First-principles data

crystal; symmetry; theory; remark; result; experimental value
KNi2Se2; I4/mmm; HSE; doubtful: it relaxed to a cell whose proportions differ from the given one's by over 8%; theoretical energy gap 0.00 eV; band gap 0 eV (a metal, no gap)
HfZr2S6; C2/m; MACE-MPA-0+D3(BJ) (machine-learned potential); -; E_form -1.66 eV atom⁻¹; -